Crystal; Symmetry; Method; Result; experimental value
NbO5Ta; Pm; GGA-PBE; "lattice parameter a 3.868 Å; b-axis length 3.878 Å; lattice parameter c 6.827 Å; crystallographic density D_x 5.967 g/cm^3; mean NN distance 1.929 Å"; -
La3Ni4Si4; Immm; GGA-PBEsol; "lattice parameter a 4.072 Å; b-axis length 4.145 Å; lattice parameter c 23.38 Å; crystallographic density D_x 6.429 g/cm^3; mean NN distance 2.542 Å; shortest Ni nearest-neighbour distance 2.329 Å"; a = 4.13, b = 4.176, c = 23.578 Å (X-ray diffraction, on the paper's own axes)